Simulation summary

1. tetragonal ordered W0.75Mo0.25O3 (space group I4mm, #107), under uniaxial strain of +1.6% in the [001] direction: PBEsol volume 14.1 Å³ per atom
2. rhombohedral ordered In0.8Ga0.2Bi (space group R3m, #160), (0001)-plane biaxial strain: +0.75%: PET-MAD-S 1.6 (machine-learned potential) volume 37.6 Å³ per atom
3. tetragonal RuNiCu3 (space group I4mm, #107), (110)-plane biaxial strain: -2.4%: PET-OMat-S (machine-learned potential) volume 11.9 Å³ per atom
4. tetragonal ZnSnGe2O4 (space group I4mm, #107): rev-vdW-DF2 volume 14.9 Å³ per atom
5. SrSnO3 (space group R-3): PBE volume 15.6 Å³ per atom; vs experiment: SrSnO3 (Pnma): volume 13.13 Å³/atom (diffraction)
6. monoclinic ordered Ga1.5Al0.5O3 (space group Cm, #8): PET-OMAD-S (machine-learned potential) volume 10.3 Å³ per atom
7. ZrWTe4 (space group Pc): PBE volume 28.3 Å³ per atom
8. monoclinic MnHgSe2 (space group Cm, #8), under uniaxial strain of +3% in the [001] direction: PBE volume 27.8 Å³ per atom
9. trigonal Zn6S2Se3Te (space group P3m1, #156): Stillinger-Weber (force field) volume 23.0 Å³ per atom
10. SnSiGe (space group Cm): PBE volume 26.3 Å³ per atom
11. diamond-cubic Si (space group Fd-3m), at 8 GPa: GFN1-xTB (tight binding) volume 20.4 Å³ per atom; vs experiment: Si (Fd-3m) at ambient pressure: volume 20.02 Å³/atom (298 K, diffraction)
12. orthorhombic ordered Si0.5Sn0.5 (space group Imm2, #44), under uniaxial strain of -1% in the [100] direction: GFN1-xTB (tight binding) volume 27.1 Å³ per atom
13. tetragonal Co2TlSe2 (space group I4/mmm, #139): SevenNet-l3i5 (machine-learned potential) volume 20.5 Å³ per atom; vs experiment: volume 19.73 Å³/atom (diffraction)
14. cubic SrZrO3 (space group Pm-3m): LAK volume 14.6 Å³ per atom; vs experiment: SrZrO3 (Pnma): volume 13.79 Å³/atom (diffraction)
15. trigonal ordered GaP0.5As0.5 (space group P3m1, #156), under uniaxial strain of -0.8% in the [0001] direction: LDA volume 20.7 Å³ per atom
16. orthorhombic Ir2Co3 (space group Immm, #71): CHGNet 0.3.0 (machine-learned potential) volume 12.3 Å³ per atom
17. orthorhombic InSb (indium(III) antimonide) (space group Pmmn, #59), under uniaxial strain of -1% in the [010] direction: PET-OMAD-S (machine-learned potential) volume 26.4 Å³ per atom; vs experiment: unstrained InSb (F-43m): volume 33.85 Å³/atom (diffraction)
18. cubic ordered Cd0.5Zn0.5Ga2O4 (space group F-43m, #216), external pressure of 10 GPa: GFN1-xTB (tight binding) (remark: doubtful: the cell isn't fully relaxed) volume 10.7 Å³ per atom
19. Zr3MoSi4 (space group Pm): PET-OMat-S (machine-learned potential) volume 16.8 Å³ per atom
20. trigonal Cu3Bi2PS6 (space group P-3m1, #164): PBE volume 18.5 Å³ per atom
21. tetragonal Pb2ZrNbO6 (space group P4mm, #99): PBEsol volume 14.0 Å³ per atom
22. BaAl2ZrO6 (space group P4/mmm), at 2.5 GPa: MACE-MPA-0 (machine-learned potential) volume 10.7 Å³ per atom
23. W2Mo2Ru3Rh (space group Pm), -3.6% uniaxial strain along [100]: r2SCAN volume 14.5 Å³ per atom
24. NiAl (space group R-3m), +0.8% biaxial strain in the (0001) plane: PET-OMat-S (machine-learned potential) volume 12.7 Å³ per atom; vs experiment: unstrained NiAl (Pm-3m): volume 11.96 Å³/atom (diffraction)